Formula, Space group, Functional, Result, observed
Ti3TaC4, I4/mmm, DFT-PBE, ρ_calc 7.40 g/cm^3; formation energy ΔE_cp relative to the most competing phases -26 meV per atom; atomization energy per atom 7.76 eV/atom; total DOS at the Fermi energy 0.24 per eV per atom, -
KCr3O8, "C2/m, monoclinic", DFT-HSE06, theoretical direct gap E_g^dir 3.17 eV, -
yttrium polyphosphate, "P-6c2, hexagonal", DFT-r2SCAN, ΔH_f -2.7 eV/atom, -
zirconium tritelluride, "P21/m, monoclinic", r2SCAN+rVV10, mean atomic volume 30 Å^3/atom, "volume 28.95 Å³/atom (293 K, diffraction)"